First-principles data

We ran PBEsol on Bi substituting for Zn in ZnN6 in C2 (1 in 6) and found that its theoretical maximum gap around the Fermi energy is 1.902 eV and its theoretical ε(lowest unoccupied) − ε(highest occupied) is 0.706 eV.
We ran HSE06 on a neutral vacancy on the O sublattice (next to 1 Cr, 1 Mn and 1 Te) in orthorhombic Cr2MnTeO8 in Cmmm (24-atom cell, from the pure elements) (remark: not the ground state; doubtful: it includes the strain energy of another functional's geometry) and found that its E_f is 2.50 eV.
We ran PBEsol on the tetragonal intermetallic Ti3WRu2(110) surface in P4/mmm (4.3 Å film) and found that its DOS within ~0.2 eV of E_F is 1.066 states/eV per atom.
We ran PET-MAD-S 1.6 (machine-learned potential) on a neutral Sr vacancy in SrCaIr2Si2 in P4mm (24-atom cell, from the pure elements) and found that its E_f is 2.14 eV.
We ran PET-OMat-S (machine-learned potential) on Al substituting for Co (next to 8 Co and 4 Ti) in Ti2RhCo5 in I4/mmm (1 in 20) and found that its substitutional energy is -0.78 eV.
Measurements on bulk GeS0.5Se0.5 (alloy, Pnma) find a band gap of 1.38 eV (polarised absorption and photoreflectance). We ran HSE06@PBE on a 2D slab of orthorhombic ordered GeS0.5Se0.5 in Pmc21 (3 layers) and found that its theoretical band gap is 1.49 eV.
When the (001) face of tetragonal hafnium titanium germanide (HfTiGe) in I4/mmm (14.7 Å film) is calculated with PBEsol, the DOS within ~0.2 eV of E_F is 0.910 states/eV per atom.
We ran HSE06 on Pb substituting for Sn in Mg3SnSe4 in I-42m (1 in 5) and found that its theoretical maximum gap around the Fermi energy is 1.786 eV and its theoretical ε(lowest unoccupied) − ε(highest occupied) is 1.786 eV.
In the lab, MgTe2 (Pa-3) shows a volume of 28.89 Å³/atom (diffraction). We ran HSE06 on orthorhombic magnesium ditelluride in Pnnm and found that its cell volume per atom is 30.3 Å3/atom.
We ran r2SCAN on monoclinic magnesium manganese oxide (MgMnO2) in P21/m and found that its maximum local spin moment is 4.462 Bohr magnetons.
We ran r2SCAN on SrMg5Y4 in P4/mmm and found that its lattice constant a is 3.870 Å and its lattice parameter c is 19.62 Å.
When the (100) surface of LaAuAgGe2 in I-4m2 (8.7 Å film) is calculated with HISS, the DOS within ~0.2 eV of E_F is 0.396 states/eV per atom.
We ran SevenNet-0 (machine-learned potential) on Sr4Cu2O4BrClI2 in Amm2 and found that its VRH shear modulus G is 14.82 GPa, its Young's modulus (Voigt–Reuss–Hill average) is 35.69 GPa, its max. Γ phonon freq. (computed cell) is 454.3 cm-1, its Sr2CuO2ClI–Sr2CuO2BrI mixing energy (I4mm endmembers as reference) is 0.731 meV per atom, its Poisson's ratio from the Hill-averaged bulk and shear moduli is 0.204 and its longitudinal acoustic velocity (polycrystalline average) is 2.897 km/s.
We ran LDA on Si substituting for Zn in stannite Cu2ZnGeS4 in I-42m (1 in 4) and found that its maximum local spin moment is 0.009 Bohr magnetons.
When the (100) face of tetragonal strontium gold phosphide (SrAu2P) in I-4m2 (8.7 Å film) is calculated with rVV10 (remark: doubtful: it includes the strain energy of another functional's geometry), the γ_surf is 0.89 J/m^2.
When a neutral O vacancy (site 2 of 2) in YScAs2O8 in I-4m2 (48-atom cell, from the pure elements) is calculated with LDA (remark: doubtful: it includes the strain energy of another functional's geometry), the E_f is 2.71 eV.